Computed values

| crystal | space group | observed | functional | calculated energy band gap [eV] |
|---|---|---|---|---|
| BaTa2O6 | P-31m | BaTa2O6 (orthorhombic): band gap 4.1 eV | HSE06 | 6.0 |
| Rb2SnCl6 | Fm-3m | optical gap 4.42 eV (powder, diffuse reflectance) | HSE06 | 3.8 |
| monoclinic Cu2SnS3 | - | - | r2SCAN+rVV10 | 0.0 |
| trigonal strontium bismuth oxide (SrBi2O6) | P-31m, No. 162 | band gap 1.93 eV (PbSb2O6 type) | HSE06 | 2.8 |
| tetragonal gallium molybdenum oxide (Ga2MoO6) | P42/mnm, No. 136 | - | HSE06 | 2.0 |
| orthorhombic lithium strontium copper nitride (Li3SrCuN2) | Imma, No. 74 | - | HSE06 | 1.1 |
| tetragonal Ga4SnSb2Se | I-4, No. 82 | - | r2SCAN+rVV10 | 0.2 |
| ZrNiZn4 | Pmma | - | r²SCAN | 0.0 |
| BiInSeS2 | Pnma | - | HSE06 | 2.0 |
| rhombohedral zinc aluminum sulfide (Zn3Al2S6) | R3, No. 146 | - | HSE06 | 3.7 |
| monoclinic bismuth indium sulfide (BiInS3) | P21/m, No. 11 | BiInS3 (Pnma): band gap 1.3 eV (film, 500 nm, optical absorption) | HSE06 | 1.7 |
| cubic lanthanum arsenide (La4As3) | I-43d, No. 220 | band gap 0 eV (anti-Th3P4 type, a metal, no gap) | r2SCAN+rVV10 | 0.0 |
| Hg2ZnS3 | Cmc21 | - | DD-r2SCANH with spin-orbit coupling | 1.4 |
| Ag2ZnSiTe4 | I-42m | - | HSE06 | 0.9 |
| triclinic sodium yttrium chloride (NaYCl4) | P-1, No. 2 | - | HSE06 | 5.8 |
| La2SnO2 | I4/mmm | - | r²SCAN | 0.0 |
| palmierite-type Ba3Nb2O8 | - | - | r²SCAN | 5.3 |
| orthorhombic CaHfO3 | Pnma | - | r²SCAN | 5.0 |
| monoclinic scandium titanium oxide (Sc2Ti2O7) | C2/m, No. 12 | - | r²SCAN | 4.2 |
| Hf5ZnSb3 | P63/mcm | - | r²SCAN | 0.0 |
| YAG (Y3Al5O12) | Ia-3d | optical gap 6.4 eV (garnet, single crystal) | DD-r2SCANH with spin-orbit coupling | 7.8 |
| orthorhombic calcium bismuth oxide (Ca3Bi2O) | Cmcm, No. 63 | - | HSE06 | 0.0 |
| cubic magnesium vanadium oxide (Mg6VO8) | Fm-3m, No. 225 | - | HSE06 | 3.0 |
| chalcopyrite LiInTe2 | - | band gap 1.5 eV (tetragonal, direct) | HSE06 | 2.3 |